Calculated properties

formula	space group	case	theory	remark	result	lab value
gold	-	-	DFT-LDA	-	V/N 16.7 Å^3/atom	volume 16.96 Å³/atom (diffraction)
monoclinic gallium aluminum arsenide Ga2Al3As5	Cm	neutral F interstitial, 30-atom host supercell	r2SCAN meta-GGA	-	computed max. energy gap near EF 1.394 eV; computed gap between the highest occupied and lowest unoccupied levels 0.000 eV	-
trigonal Li4SeS3	P3m1	-	DFT (PBEsol)	-	V/N 16.5 Å^3/atom	-
monoclinic scandium indium nitride ScInN2	P2/m	neutral antisite Sc on the In sublattice (site 2 of 2), 24-atom host supercell	DFT (PBEsol)	-	average outward displacement of the defect's nearest neighbors -0.046 Å; maximum displacement of a host atom from its unrelaxed position 0.054 Å	-
triclinic SiGe	P-1	Co incorporated on the Si sublattice (next to 1 Ge and 3 Si), 1 out of 16	DFT (PBEsol)	-	ΔE_sub 1.36 eV	-
monoclinic intermetallic NiAuIn2	C2/m	Pt incorporated on the Ni sublattice (next to 2 Au, 6 In and 2 Ni), 16.7% Pt doping	DFT (PBEsol)	-	N(E) within ~0.4 eV of EF 0.397 states/eV per atom	-
orthorhombic intermetallic Ag3In	Cmmm	biaxially strained by +0.5% in the (110) plane	DFT (PBEsol)	-	lattice parameter along the a axis 5.826 Å; unit-cell edge length b 5.881 Å; unit cell dimension c 4.159 Å	-
monoclinic titanium tantalum niobium oxide Ti2TaNbO8	Pm	-	DFT (PBEsol)	doubtful: the cell and its end members may not have kept one structure	formation energy referenced to the Pmn21 phases of TiNbO4 and TiTaO4 -0.957 meV per atom	-
trigonal Cd3Hg3S2Se4	P3m1	-	DFT (PBEsol)	-	bulk modulus 54 GPa	-
trigonal rubidium palladium carbide Rb2PdC2 (11-20) surface	P-3m1	8.0 Å thick film	r2SCAN meta-GGA	-	electron affinity χ 1.59 eV	-
tetragonal niobium diarsenide (110) surface	I4/mmm	4.8 Å thick film	DFT (PBEsol)	-	N(E) within ~0.2 eV of EF 0.695 states/eV per atom	-
HgTe	F-43m	(110) surface, 13.8 Å film	DFT (PBEsol)	-	ionisation energy 4.84 eV	HgTe (F-43m): ionisation energy 5.5 eV (photoelectric threshold)
orthorhombic tungsten titanium oxide WTiO4	Pmmm	-	r2SCAN meta-GGA	-	N(E) within ~0.4 eV of EF 0.445 states/eV per atom	-
CsCl-type AgY (110) surface	-	10.1 Å thick film	r2SCAN meta-GGA	-	computed energy band gap 0.00 eV	bulk AgY (B2 (CsCl type), Pm-3m): band gap 0 eV (a metal, no gap)
wurtzite AlAs	P63mc	(10-10) surface, 6.9 Å film	HSE06@PBE	-	computed energy band gap 2.29 eV	bulk AlAs (F-43m): band gap 2.16 eV (approximate)
AcH2	Fm-3m	F substituting for H, 1 in 32	r2SCAN meta-GGA	-	N(E) within ~0.4 eV of EF 0.280 states/eV per atom	-
orthorhombic cobalt nickel boride CoNiB2	Amm2	-	PET-OMat-S (machine-learned potential)	-	E_form -0.29 eV atom⁻¹	-
monoclinic GeSi4	C2/m	neutral antisite Ge on the Si sublattice (site 1 of 4), supercell size: 30 atoms, chemical potential limit: Si-rich	DFT-LDA	doubtful: it includes the strain energy of another functional's geometry	E_form -0.10 eV	-
rhombohedral lithium hexafluoroarsenate(V)	R-3	neutral F interstitial, pure-element reservoirs, 32-atom supercell	SevenNet-l3i5 (machine-learned potential)	-	E_form 1.34 eV	-
AuAgIn	R3m	-	DFT-LDA	-	E_form -0.01 eV atom⁻¹	-
TaNbC	P3m1	neutral Ta interstitial, 27-atom cell	DFT (PBEsol)	-	N(E) within ~0.4 eV of EF 0.391 states/eV per atom	-
cubic potassium auride oxide	Pm-3m	-	MACE-MPA-0 (machine-learned potential)	-	V/N 29.3 Å^3/atom	volume 28.78 Å³/atom (diffraction)
half-Heusler lithium zinc nitride (110) surface	-	6.9 Å thick film	HSE06@PBE	-	electron affinity χ 2.29 eV	-
rhombohedral barium lanthanum tantalum oxide Ba2LaTaO6	R-3	neutral Ta interstitial, 30-atom host supercell	HSE03	-	computed max. energy gap near EF 2.523 eV; computed gap between the highest occupied and lowest unoccupied levels 0.829 eV; total spin moment ms of the cell 1 μ_B; max. atomic spin moment ms 0.178 μ_B	-